{"formula": "GeSb2Te4", "sg": "R-3m, no. 166", "case": "ε_[1-100] = +2%, uniaxial", "xc": "DFT (PBEsol)", "lattice constant a [Å]": 4.301, "lattice constant c [Å]": 38.56, "density [g/cm³]": 6.766, "mean distance to the nearest neighbour [Å]": 2.968, "shortest distance from Te to its first shell of neighbours [Å]": 2.935, "longest distance from Te to its first shell of neighbours [Å]": 3.251, "measured": "unstrained GeSb2Te4 (21-layer polytype, R-3m): a = 4.252, c = 41.13 Å (powder, X-ray diffraction); unstrained GeSb2Te4 (stable, layered, R-3m): density 6.467 g/cm³ (calculated from lattice parameters)"}